{"compound": "tetragonal indium phosphide (InP)", "space_group": "#87", "system": "under 1 GPa", "method": "PBEsol", "remark": "without LO-TO splitting", "top optical phonon [cm-1]": 361, "lab value": "InP (zinc blende (B3), F-43m) at ambient pressure: highest zone-centre phonon = 306.9 cm⁻¹ (confocal micro-Raman)"}
{"compound": "monoclinic silver sulphide (Ag2S)", "space_group": "#12", "method": "r2SCAN+D3(BJ)", "volume [Å³/atom]": 19.1, "lab value": "Ag2S (P21/c): volume = 17.97 Å³/atom (diffraction)"}
{"compound": "monoclinic ordered Cd0.4Hg0.6S0.2Te0.8", "space_group": "#8", "system": "-1.6% uniaxial strain parallel to [010]", "method": "PBEsol", "remark": "without LO-TO splitting", "top optical phonon [cm-1]": 257}
{"compound": "trigonal BaLaZn2Sb2", "space_group": "#164", "method": "PBEsol", "lowest optical phonon at the zone centre (negative if imaginary) [cm⁻¹]": 75.15, "resistivity from phonons at 300 K (in the basal plane) [μΩ cm]": 81.18, "resistivity from phonons at 300 K (along c) [μΩ cm]": 102.2, "electron-phonon coupling constant λ": 0.613, "electrons' mean free path at 300 K [nm]": 2.851}
{"compound": "rhombohedral KNa2BiBr6", "space_group": "#146", "method": "LDA", "remark": "without LO-TO splitting", "top optical phonon [cm-1]": 186}
{"compound": "CaNi2Sn2O7", "space_group": "I4/mmm", "method": "SevenNet-0 (machine-learned potential)", "remark": "not the ground state", "shear modulus (Hill average) [GPa]": 49.76, "Young's modulus (Hill average) [GPa]": 134.6, "elastic constant C11 [GPa]": 252.5, "elastic constant C12 [GPa]": 130.3, "elastic constant C13 [GPa]": 93.86, "elastic constant C33 [GPa]": 229.8}
{"compound": "rhombohedral KClF2", "space_group": "#166", "method": "HSE06", "calculated smallest direct gap [eV]": 5.302}
{"compound": "beta-vanadium(V) oxide", "method": "PBE0", "calculated smallest direct gap [eV]": 3.961, "lab value": "V2O5 (Pmmn): smallest direct gap = 2.3 eV (powder, diffuse reflectance)"}